Calculated properties

| Formula | Space group | System | Method | Remark | Result | experimental value |
|---|---|---|---|---|---|---|
| In2HfO5 | - | (001) surface slab, slab thickness of about 11 Å, indexed in the ordered cell, In atoms nearest the surface replaced with V | r²SCAN | - | largest atomic spin magnetic moment 1.825 Bohr magnetons | - |
| Sn2NiF6 | - | freestanding sheet | N12 | - | largest atomic spin magnetic moment 1.625 Bohr magnetons | - |
| VCl3 | C2/m | - | r²SCAN+D3(BJ) | - | largest atomic spin magnetic moment 1.814 Bohr magnetons | - |
| SrMnF6 | R-3m, no. 166 | - | PBEsol | - | largest atomic spin magnetic moment 2.689 Bohr magnetons; MAE per atom (> 0 for easy axis) -0.009 meV per atom; magneto-crystalline anisotropy energy (MAE) per volume (positive values favour an easy axis) -0.123 MJ/m³; orbital moment of the most magnetic element -0.021 Bohr magnetons | - |
| (0001) MgMn2F6 surface | R-3, no. 148 | film thickness 5.1 Å | HSE06 | - | largest atomic spin magnetic moment 4.486 Bohr magnetons | - |
| MnFe2Al | I4/mmm | - | MS-PBEl | - | largest atomic spin magnetic moment 2.207 Bohr magnetons | - |
| TaTi2O6 | P4_2/mnm, no. 136 | - | mTASK | - | largest atomic spin magnetic moment 0.451 Bohr magnetons | - |
| (11-20) AuCoO2 surface | R-3m, no. 166 | film thickness 12.9 Å | HISS | - | largest atomic spin magnetic moment 2.988 Bohr magnetons | - |
| Li8Mn4Br15Cl | Imm2, no. 44 | - | mBEEF | - | largest atomic spin magnetic moment 4.566 Bohr magnetons | - |
| (110) V2Se3 surface | P-1, no. 2 | film thickness 8.0 Å | r²SCAN | not the ground state; doubtful | largest atomic spin magnetic moment 2.271 Bohr magnetons | - |
| CsMnF4 | P4/n, no. 85 | - | PBEsol | - | largest atomic spin magnetic moment 3.329 Bohr magnetons | ordered moment 4 μB (for Mn, 2.2 K, neutron powder diffraction) |
| AcCoOsO6 | P312, no. 149 | - | HSE06 | - | largest atomic spin magnetic moment 1.414 Bohr magnetons | - |
| CrMoF6 | R-3, no. 148 | - | r²SCAN+rVV10 | - | largest atomic spin magnetic moment 2.615 Bohr magnetons | - |
| BaN3Cl | P2_1/m, no. 11 | neutral vacancy on the nitrogen sublattice (2-fold site), 30-atom simulation cell | PBEsol | doubtful: the result may have an error that comes from the set-up or the analysis | largest atomic spin magnetic moment 0.150 Bohr magnetons | - |
| (010) TbH2O2Cl surface | P2_1/m, no. 11 | film thickness 3.6 Å | HSE06 | not the ground state | largest atomic spin magnetic moment 5.885 Bohr magnetons | - |
| (010) LiLa2ReO6 surface | P2_1/c, no. 14 | film thickness 5.7 Å | PBEsol | - | largest atomic spin magnetic moment 0.000 Bohr magnetons | - |
| GdScO3 | Pnma | - | SCAN+rVV10 | - | largest atomic spin magnetic moment 6.836 Bohr magnetons | - |
| K2TlFeO4 | I-4, no. 82 | - | HSE06 | not the ground state | largest atomic spin magnetic moment 4.083 Bohr magnetons | - |
| Ru8Al15Sb | C2 | - | PBEsol | - | largest atomic spin magnetic moment 0.000 Bohr magnetons | - |
| double perovskite Ca2FeOsO6 | P21/c | (010) surface, 5.5 Å film | r²SCAN | - | largest atomic spin magnetic moment 3.733 Bohr magnetons | - |
| CaSc2MoO6 | R3 | - | AK13 | - | largest atomic spin magnetic moment 1.840 Bohr magnetons | - |
| Ba2In2O5 | Pmm2, no. 25 | neutral vacancy on the indium sublattice (4-fold site), 36-atom simulation cell | PBEsol+D3(BJ) | - | largest atomic spin magnetic moment 0.600 Bohr magnetons | - |
| ilmenite NiTiO3 | R-3, no. 148 | - | TASK | not the ground state | largest atomic spin magnetic moment 1.687 Bohr magnetons | ordered moment 2.2 μB (trigonal, for Ni, 4.2 K) |
| (010) FeTa2O6 surface | C2/m, no. 12 | film thickness 7.5 Å | r²SCAN | - | largest atomic spin magnetic moment 3.516 Bohr magnetons | - |
| H8CdCuO4Cl4 | P-1, no. 2 | - | PBEsol | - | largest atomic spin magnetic moment 0.581 Bohr magnetons | - |
| Mo2InGaO8 | C2 | - | SCAN+rVV10 | - | largest atomic spin magnetic moment 0.862 Bohr magnetons | - |
| InNbO3 | - | neutral Nb vacancy in a sheet, 30-atom cell | HISS | doubtful: differences from other cells or methods may come from unequal k-meshes, smearings or other settings | largest atomic spin magnetic moment 0.176 Bohr magnetons | - |
| NiSe2O5 | C2/c, no. 15 | - | r²SCAN | - | largest atomic spin magnetic moment 1.702 Bohr magnetons | - |
| (010) Ba2NiB2O6 surface | C2/m, no. 12 | film thickness 7.9 Å | rMS-RPBEl | - | largest atomic spin magnetic moment 1.707 Bohr magnetons | - |
| (100) TiMnO4 surface | I-4m2, no. 119 | film thickness 3.7 Å | PBEsol | - | largest atomic spin magnetic moment 2.225 Bohr magnetons | - |
| CoCrS2Br2 | P2_1/m, no. 11 | freestanding sheet, 1-layer-thick film | rev-vdW-DF2 | - | largest atomic spin magnetic moment 2.826 Bohr magnetons | - |
| perovskite YTiO3 | Pnma, no. 62 | - | WC | doubtful: differences from other cells or methods may come from unequal k-meshes, smearings or other settings | largest atomic spin magnetic moment 0.801 Bohr magnetons | ordered moment 0.753 μB (for Ti, the component along the 7.6 Å axis, at 2 K, by neutron diffraction, on a powder) |